Calculated properties

When S2 Se4 Zr3 (space group R3) is calculated with HSE06+D3, the volume per atom is 25.1 Å³ per atom. We ran MACE-MPA-0 (machine-learned potential) on In6 Ir1 (space group P4/mmm) (under 3 GPa) (remark: without LO-TO splitting) and found that its highest optical phonon frequency at Γ is 162 cm-1. We ran r2SCANh on Cd1 Mg1 S5 Zn3 (space group R3m) (+2% [1-100] uniaxial strain, lateral dimensions fixed) and found that its theoretical smallest valence-to-conduction band gap at the same k-point is 2.830 eV. We ran GGA-PBEsol on Ba3Hf2O7 (space group I4/mmm) (-1.5% biaxial strain in the (100) plane) (remark: without LO-TO splitting) and found that its highest optical phonon frequency at Γ is 710 cm-1. We ran r2SCAN+D3(BJ)-ATM on BaAlGaSiSe6 (space group P1) and found that its mean high-frequency relative permittivity is 5.744 and its mean long-wavelength refractive index is 2.397. We ran GGA-PBEsol on Au2Ag8InSb (space group C2/m) (at 10 GPa) and found that its volume per atom is 16.5 Å³ per atom. When Al3 La2 Pt1 (space group R-3m) (under 1 GPa) is calculated with HSEsol, the electronic density of states near the Fermi level (within about 0.2 eV) is 0.426 states/eV per atom. We ran SevenNet-0 (machine-learned potential) on As2 Cs1 K2 Rb3 (space group P3m1) (+2% uniaxial strain parallel to [0001]) and found that its strain energy is 0.656 meV per atom and its uniaxial stress σ (positive in tension) is 0.229 GPa. When rutile GeO2 is calculated with B3LYP, the theoretical smallest valence-to-conduction band gap at the same k-point is 3.650 eV. In experiments on it, the band gap is 4.68 eV (rutile, 10 K, optical absorption). We ran MS-PBEl on Hf1 O7 Si2 Sn1 (space group C2) (remark: doubtful) and found that its mh* (harmonic average over directions) is 2.064 mₑ. We ran r²SCAN on Na1 Sc1 Se2 (space group R3m) (in the unit cell of ScAgSe2) and found that its static relative permittivity is 11.8. We ran r2SCAN+SOC on Be1 Sn2 Te4 Zn1 (space group C2/m) and found that its electronic density of states near the Fermi level (within about 0.2 eV) is 0.227 states/eV per atom. We ran PET-OMAD-S (machine-learned potential) on Hf1 Pt1 S8 Sn2 (space group C2/m) (-1.5% isotropic strain within the (100) plane) and found that its strain energy is 2.205 meV per atom and its half-trace of the in-plane stress tensor (compression negative) is -1.109 GPa. When Mg1 Rh2 W1 (space group P4/mmm) (+4.5% isotropic strain within the (100) plane) is calculated with WC, the volume per atom is 15.8 Å³ per atom. We ran AM05 on MgAg2PbS4 (space group P-42m) and found that its electronic density of states near the Fermi level (within about 0.2 eV) is 0.283 states/eV per atom. We ran HSE on In2GaAsPSb (space group Cm) and found that its theoretical energy gap is 0.46 eV.